Simulation summary

| formula | symmetry | system | experimental value | functional | remark | maximum zone-center phonon frequency (no LO-TO splitting) [cm-1] |
|---|---|---|---|---|---|---|
| WPd₃ | I4/mmm | +1% uniaxial strain along [110] | - | DFT (r2SCAN) | without LO-TO splitting | 229 |
| ThSi2-type YSi₂ | - | -1.5% biaxial strain in the (110) plane | - | hybrid DFT (HSE06) | without LO-TO splitting | 459 |
| Ti3GaC | Cmcm | -2.4% uniaxial strain along [001], other dimensions held | - | MACE-MPA-0 (machine-learned potential) | without LO-TO splitting | 525 |
| AgF3 | P6322 | on the lattice of CuF3 | - | DFT (PBEsol) | without LO-TO splitting | 620 |
| RePt₈ | I4/mmm | - | - | MACE-MPA-0 (machine-learned potential) | without LO-TO splitting | 165 |
| Li2InGaSe4 | I-4 | - | - | PET-OMat-S (machine-learned potential) | without LO-TO splitting | 338 |
| marcasite-type RuN₂ | - | at 6 GPa | - | hybrid DFT (HSE06) | without LO-TO splitting | 1083 |
| HgNi | Pm-3m | - | - | rev-vdW-DF2 | without LO-TO splitting | 175 |
| BaZrO₃ | I4/mcm | +1.5% biaxial strain in the (001) plane | unstrained BaZrO3 (cubic perovskite, Pm-3m): highest zone-centre phonon = 520 cm⁻¹ (ceramic, IR spectroscopy) | DFT (r2SCAN) | doubtful; without LO-TO splitting | 780 |
| GeHfO3 | R3m | - | - | PET-MAD-S 1.6+D3(BJ) (machine-learned potential) | without LO-TO splitting | 667 |
| Ge₉C | R3m | +1.6% uniaxial strain along [0001] | - | DFT (PBEsol) | without LO-TO splitting | 606 |
| WSSe | R3m | +1% biaxial strain in the (0001) plane | WSSe (Janus 2H-type monolayer, P3m1): highest zone-centre phonon = 420 cm⁻¹ (monolayer, 298 K, Raman) | rev-vdW-DF2 | without LO-TO splitting | 405 |
| TlYTe2 | R3m | - | - | PET-OMat-S (machine-learned potential) | without LO-TO splitting | 166 |
| Ru₂CuPtO₈ | Immm | - | - | PET-OMat-S (machine-learned potential) | without LO-TO splitting | 700 |
| Lu₄SnC₂As | P-6m2 | - | - | PET-OMat-S (machine-learned potential) | without LO-TO splitting | 482 |
| Mg₃SnTe₄ | P4/mmm | - | - | DFT (r2SCAN) | without LO-TO splitting | 206 |
| Nb₆SnBi | Pm-3 | - | - | hybrid DFT (HSE06) | without LO-TO splitting | 228 |
| Mg2CdO3 | C2/c | - | - | DFT (PBEsol) | without LO-TO splitting | 545 |
| FrLi₃S₂ | P-3m1 | -2% biaxial strain in the (10-10) plane | - | DFT (PBEsol) | without LO-TO splitting | 665 |
| TiTaO₄ | I4₁md | - | - | DFT (r2SCAN) | without LO-TO splitting | 820 |
| PbGeSi₆ | R3m | - | - | DFT (r2SCAN) | without LO-TO splitting | 473 |
| Hf₂GaZn₃ | R-3m | - | - | DFT (PBEsol) | without LO-TO splitting | 297 |
| Cs2LaLuS4 | P-3m1 | - | - | r2SCAN+D3(BJ)-ATM | without LO-TO splitting | 284 |
| Sn₄Se₅ | I4/m | - | - | MACE-MPA-0 (machine-learned potential) | without LO-TO splitting | 128 |